{"compound": "intermetallic PdNi6AgIn4", "space_group": "Pmm2, #25", "method": "SevenNet-0 (machine-learned potential)", "E_f [eV per atom]": -0.05}
{"compound": "In4Te2SeS", "space_group": "Cm, #8", "system": "nanosheet, 2 layers", "method": "hybrid DFT (HSE06)", "remark": "doubtful", "electron affinity χ [eV]": 4.00}
{"compound": "Sc2In2AlN5", "space_group": "C2/m", "method": "DFT (r2SCAN)", "E_f [eV per atom]": -1.06}
{"compound": "ZrSnS4 (zirconium tin sulfide)", "space_group": "P2/m, #10", "method": "PET-OMat-S+D3(BJ) (machine-learned potential)", "E_f [eV per atom]": -1.05}
{"compound": "CdZnSe2 (cadmium zinc selenide)", "space_group": "R3m, #160", "system": "(11-20)-oriented surface, 6.2 Å film", "method": "DFT (PBE)", "electron affinity χ [eV]": 3.93}
{"compound": "alpha-Ga4GeO8", "space_group": "C2/m", "method": "HSE06@PBE", "calculated largest energy gap near the Fermi level [eV]": 3.724, "calculated energy of the lowest unoccupied state relative to the highest occupied state [eV]": 3.724}
{"compound": "CoAuC2Se2", "space_group": "Pc", "system": "(010) surface, 5.6 Å film", "method": "r2SCAN+rVV10", "remark": "doubtful: it includes the strain energy of another functional's geometry", "γ_surf [J/m2]": 0.45}
{"compound": "YScInN3", "space_group": "I4mm", "system": "neutral N vacancy (next to 1 In, 4 Sc and 1 Y), 30-atom cell", "method": "DFT (r2SCAN)", "remark": "doubtful", "total magnetic moment per cell [Bohr magnetons]": 0.123, "highest spin moment of any atom [Bohr magnetons]": 0.013}
{"compound": "NaI (sodium iodide)", "space_group": "Fm-3m, #225", "system": "(001)-oriented surface, 12.8 Å film", "method": "DFT (r2SCAN)", "electron affinity χ [eV]": 1.70, "lab value": "NaI (Fm-3m): electron affinity 1.5 eV"}
{"compound": "cubic CdTe", "system": "Sb atom occupying a Cd lattice site, 1 in 16", "method": "DFT (r2SCAN)", "total magnetic moment per cell [Bohr magnetons]": 0.926, "highest spin moment of any atom [Bohr magnetons]": 0.215}
{"compound": "Ga2AlInO6 (gallium aluminum indium oxide)", "space_group": "R3, #146", "system": "neutral vacant Ga site (site 2 of 2), 40-atom cell", "method": "DFT (PBEsol)", "total magnetic moment per cell [Bohr magnetons]": 3, "highest spin moment of any atom [Bohr magnetons]": 0.327}
{"compound": "CoNi3Si8 (cobalt nickel silicide)", "space_group": "Cmmm, #65", "system": "neutral vacant Si site (next to 4 Ni), 24-atom cell", "method": "DFT (r2SCAN)", "D(E) averaged from about 0.4 eV below to about 0.4 eV above E_F [states/eV per atom]": 0.244}
{"compound": "CrB4 (chromium boride)", "space_group": "Immm, #71", "system": "(110)-oriented surface, 9.6 Å film", "method": "DFT (LDA)", "remark": "doubtful", "mean nearest-neighbour distance [Å]": 1.761, "geometric slab thickness excluding atomic radii [Å]": 7.930, "minimum interatomic distance [Å]": 1.628}
{"compound": "Al3InO6", "space_group": "R3", "method": "PBEsol+D3", "electron effective mass m* [m_0]": 0.36}
{"compound": "In2GaAsSb2", "space_group": "P3m1, #156", "system": "(11-20)-oriented surface, 6.6 Å film", "method": "DFT (r2SCAN)", "mean nearest-neighbour distance [Å]": 2.650, "geometric slab thickness excluding atomic radii [Å]": 5.229, "minimum interatomic distance [Å]": 2.618}
{"compound": "Si4Ge3Sn", "space_group": "P3m1, #156", "system": "P atom occupying a Sn lattice site, 1 in 4", "method": "DFT (PBEsol)", "substitutional energy [eV]": -0.05}
{"compound": "intermetallic RuCuAl4", "space_group": "R-3m, #166", "system": "neutral antisite Al on the Ru sublattice, 24-atom cell", "method": "DFT (r2SCAN)", "D(E) averaged from about 0.4 eV below to about 0.4 eV above E_F [states/eV per atom]": 0.384}
{"compound": "intermetallic Fe2CoNi", "space_group": "Imm2, #44", "method": "DFT (PBE)", "D(E) averaged from about 0.2 eV below to about 0.2 eV above E_F [states/eV per atom]": 1.001, "Fermi-surface average of v_F [10⁵ m/s]": 2.516, "spin polarization near the Fermi level [%]": -53.74, "highest spin moment of any atom [Bohr magnetons]": 2.472}
{"compound": "LiBGeO4", "space_group": "I-4, #82", "system": "(100)-oriented surface, 6.8 Å film", "method": "RPBE", "remark": "doubtful: it includes the strain energy of another functional's geometry", "γ_surf [J/m2]": 1.38}
{"compound": "Ge2SbAuTe5", "space_group": "P3m1", "method": "DFT (PBEsol)", "D(E) averaged from about 0.2 eV below to about 0.2 eV above E_F [states/eV per atom]": 0.626}
{"compound": "InGaS3 (indium gallium sulfide)", "space_group": "C2/m, #12", "system": "(001)-oriented surface, 7.0 Å film", "method": "HSE06@PBE", "remark": "doubtful: a label or description may not fit the structure that was computed", "calculated minimum direct energy gap [eV]": 2.565, "lab value": "bulk InGaS3 (P61): band gap 2.73 eV (imaging spectroscopic ellipsometry)"}
{"compound": "YCI", "system": "neutral vacant I site in a sheet, 24-atom cell", "method": "DFT (r2SCAN)", "D(E) averaged from about 0.4 eV below to about 0.4 eV above E_F [states/eV per atom]": 0.273}
{"compound": "WZ AlAs", "system": "(10-10)-oriented surface, 13.8 Å film", "method": "DFT (LDA)", "valence band maximum below the vacuum level [eV]": 5.51, "lab value": "AlAs (F-43m): ionisation energy 6 eV"}
{"compound": "Pb3Se2Te", "space_group": "I4/mmm, #139", "system": "(110)-oriented surface, 6.2 Å film", "method": "DFT (PBE)", "remark": "doubtful: it includes the strain energy of another functional's geometry", "γ_surf [J/m2]": 0.08}
{"compound": "B1 MgO", "system": "neutral vacant Mg site, 32-atom cell", "method": "rev-vdW-DF2", "remark": "doubtful: the moment doesn't fit the electron count, so bands are partly filled on this k-mesh", "total magnetic moment per cell [Bohr magnetons]": 1.826, "highest spin moment of any atom [Bohr magnetons]": 0.143}
{"compound": "MoGeSi", "space_group": "Cmcm, #63", "system": "(001)-oriented surface, 7.0 Å film", "method": "DFT (r2SCAN)", "workfunction [eV]": 4.27}
{"compound": "PtPdSi2 (platinum palladium silicide)", "space_group": "P21/m, #11", "method": "PET-MAD-S 1.6 (machine-learned potential)", "bulk modulus B_0 [GPa]": 157}
{"compound": "intermetallic CuAl4", "space_group": "Immm, #71", "system": "(001)-oriented surface, 7.0 Å film", "method": "PET-MAD-S 1.6 (machine-learned potential)", "γ_surf [J/m2]": 1.14}
{"compound": "HfTiN2 (hafnium titanium nitride)", "space_group": "P-3m1, #164", "system": "C atom occupying a N lattice site, 12.5% C", "method": "optB88-vdW", "D(E) averaged from about 0.4 eV below to about 0.4 eV above E_F [states/eV per atom]": 0.340}
{"compound": "In6AlGaN8 (indium aluminum gallium nitride)", "space_group": "Cm, #8", "method": "DFT (LDA)", "calculated band-gap energy [eV]": 0.51}
{"compound": "Sr4HfZrTi2O12", "space_group": "I4/mmm, #139", "method": "LAK", "remark": "doubtful: it includes the strain energy of another functional's geometry", "E_f [eV per atom]": -3.58}
{"compound": "ZrN", "space_group": "P63/mmc", "system": "P substituting for N, 25% P", "method": "DFT (r2SCAN)", "D(E) averaged from about 0.4 eV below to about 0.4 eV above E_F [states/eV per atom]": 0.224}